| formula | symmetry | system | theory | remark | result | experiment |
|---|---|---|---|---|---|---|
| Sc3Pd2Mg | P4/mmm | - | DFT (PBEsol) | - | electronic DOS in a window of about ±0.2 eV centered on the Fermi energy 0.755 states/eV per atom; orientationally averaged unscreened plasma frequency 4.161 eV; intraband plasma frequency ωp (E ∥ ab) 4.709 eV; intraband plasma frequency ωp (E ∥ c) 2.753 eV; (ρλ)_avg over directions 13.01 10⁻¹⁶ Ω m²; product of resistivity and electron mean free path in the ab plane 10.38 10⁻¹⁶ Ω m² | - |
| δ-molybdenum mononitride | P6_3mc | - | MACE-MPA-0 (machine-learned potential) | without LO-TO splitting | ω_max(Γ) 657 cm⁻¹ | - |
| CdHg4S3Te2 | R3m | - | PET-MAD-S 1.6 (machine-learned potential) | without LO-TO splitting | ω_max(Γ) 269 cm⁻¹ | - |
| Ta2Nb2Co4Si3Ge | I-42m | - | PET-OMat-S (machine-learned potential) | - | aggregate shear-wave velocity VS 3.329 km/s; Debye temperature ΘD from the average sound velocity 447.6 K | - |
| CrFe4Pt | F-43m | - | DFT (PBEsol) | doubtful | calculated band gap Eg 0.00 eV | - |
| calcium pyroniobate | C2/m | - | DFT-LDA | - | formation energy -3.25 eV atom⁻¹ | Ca2Nb2O7 (P21): formation enthalpy = -3346 kJ/mol (298.15 K) |
| CaCoOS | Cmc2_1 | under +1.5% shear between [010] and [100] | SevenNet-l3i5 (machine-learned potential) | - | maximum phonon frequency at Γ (simulation cell) 412.5 cm⁻¹; E_strain 0.307 meV per atom; shearing stress (τ) 0.388 GPa | - |
| CdInPSe | R3m | -4.5% [0001] uniaxial strain | DFT (r2SCAN) | - | calculated minimum direct band gap 0.783 eV | - |
| YAgSn2S4 | P2/m | - | DFT (r2SCAN) | - | mean atomic volume 23.1 Å3/atom | - |
| A15 Ta3Au | - | (001) biaxial strain, ε = +1% | optB88-vdW | - | mean atomic volume 18.1 Å3/atom | unstrained Ta3Au (Pm-3n): volume = 17.78 Å³/atom (diffraction) |
| HfSnS3Te | P3m1 | - | PET-MAD-S 1.6 (machine-learned potential) | doubtful: it includes the strain energy of another functional's geometry | formation energy -1.02 eV atom⁻¹ | - |
| NaCaBi | F-43m | - | PET-OMat-S+D3(BJ) (machine-learned potential) | - | formation energy -0.63 eV atom⁻¹ | - |
| Ga2AsTe | R-3m | - | DFT (r2SCAN) | - | density ρ 6.527 g/cm3; mean nearest-neighbor separation 2.736 angstrom; cell parameter a 3.936 angstrom; c-axis length 19.46 angstrom; avg. NN distance at the Ga site (6 neighbors) 2.797 angstrom | - |
| PtCu2Al | F-43m | - | RPA@r2SCAN | - | formation energy -0.47 eV atom⁻¹ | - |
| SrHfPd2Al | I-4m2 | - | DFT-LDA | - | calculated band gap Eg 0.00 eV | - |
| AlInGa4P2Sb4 | Cm | - | r2SCAN+SOC | doubtful: it includes the strain energy of another functional's geometry | ΔH_mix relative to InGa2PSb2 (P3m1) and AlGa2PSb2 (P3m1) 0.817 meV per atom | - |
| Mo4PdSi5 | P4/mmm | - | PET-MAD-S 1.6 (machine-learned potential) | - | mean atomic volume 13.8 Å3/atom | - |
| Pt2GeO6 | C2/m | - | r2SCAN+rVV10 | - | me* 0.91 m_e | - |
| TaNb3Mn2 | Fmm2 | - | hybrid DFT (HSE06) | - | electronic DOS in a window of about ±0.4 eV centered on the Fermi energy 0.734 states/eV per atom; DOS spin polarization near EF -3.58 %; modulus of rigidity (Hill average) 50.65 GPa; Hill Young's modulus EH 135.2 GPa; maximum phonon frequency at Γ (simulation cell) 321.6 cm⁻¹; largest local magnetic moment (spin contribution) 3.273 μB | - |
| TiW3 | C2/m | - | DFT (r2SCAN) | - | electronic DOS in a window of about ±0.4 eV centered on the Fermi energy 0.702 states/eV per atom | - |
| BaCaLa2O5 | Immm | - | DFT (PBEsol) | - | mean atomic volume 16.9 Å3/atom | - |
| Pt6CdAg3 | Pm | - | DFT (r2SCAN) | - | electronic DOS in a window of about ±0.4 eV centered on the Fermi energy 0.638 states/eV per atom; modulus of rigidity (Hill average) 59.96 GPa; Hill Young's modulus EH 163.1 GPa; maximum phonon frequency at Γ (simulation cell) 207.2 cm⁻¹; ΔH_mix relative to Pt3Ag2 (R-3m) and Pt3Cd2 (R-3m) -20.42 meV per atom; νH 0.360 | - |
| LuCo2Ge2 | I4/mmm | - | PBEsol+U | - | mean atomic volume 14.9 Å3/atom | - |
| La4O4TeS | Cmmm | - | r2SCAN+rVV10 | - | mean atomic volume 20.9 Å3/atom | - |